Calculated properties

With PBEsol0, we obtain for AgIn3As2Se2 (space group P-4m2, tetragonal) a computed Eg of 1.08 eV.
Calculations on TeS2 (space group C2, monoclinic) (biaxial ε∥ = +3.6%, (100) plane) with HSE06+D3(BJ) yield a computed Eg of 1.54 eV.
With HISS, we obtain for TaRh2Ga (space group I4/mmm, tetragonal) a computed Eg of 0.00 eV.
With LDA (VWN), we obtain for As2Te2Se (space group Immm) a computed Eg of 0.00 eV. When As2Te2Se (amorphous) is measured, the optical gap is 1.2 eV (absorption gap extrapolated to 0 K).
With HSEsol, we obtain for Ti6Mo2Cu3Ni (space group I4mm, tetragonal) a computed Eg of 0.00 eV.
Calculations on GeS2 (space group I-42d, tetragonal) with DFT-PBEsol yield a computed Eg of 2.38 eV. In the lab, GeS2 (amorphous) shows an optical gap of 3.07 eV (298 K, Tauc gap).
With hybrid DFT (HSE06), we obtain for SrSiN2 (space group Cmce) a computed Eg of 3.83 eV. Experiment gives SrSiN2 (P21/c) an optical gap of 4.2 eV (roughly, at an unstated temperature).
Calculations on WMoIrCo (space group Pmmm, orthorhombic) (biaxial ε∥ = +2.4%, (001) plane) with HISS yield a computed Eg of 0.00 eV.
Calculations on Sr2CaInC (space group P4/mmm, tetragonal) with DFT (r2SCAN) yield a computed Eg of 0.00 eV.
Calculations on MgAgAs-type TiPtGe (+1.5% [110] uniaxial strain) with DFT (r2SCAN) yield a computed Eg of 1.04 eV.
Calculations on pyrite-type SnO2 (space group Pa-3, cubic) (+1.5% [110]/[001] shear strain) with DFT (LDA) yield a computed Eg of 1.05 eV. Experimentally, SnO2 (P42/mnm) has a band gap of 3.5 eV (n-type electrode).
Calculations on Au2Cu2SnBi (space group I4mm, tetragonal) with DFT (r2SCAN) yield a computed Eg of 0.00 eV.
Calculations on CaTaNO2 (space group P4mm, tetragonal) with SCAN yield a computed Eg of 2.56 eV. As measured, CaTaNO2 (orthorhombic perovskite, Pnma) has a band gap of 2.47 eV (powder, UV-vis diffuse reflectance).
With WC, we obtain for CaAgSn3 (space group I4mm) a computed Eg of 0.00 eV.
With DFT-PBEsol, we obtain for K2GeBr4 (space group C2/m) (-0.5% biaxial strain in the (001) plane) a computed Eg of 2.25 eV.
With DFT (r2SCAN), we obtain for In6GaAs7 (space group R3m) (remark: doubtful: the gap is so narrow that the bands may be crossed or inverted) a computed Eg of 0.02 eV.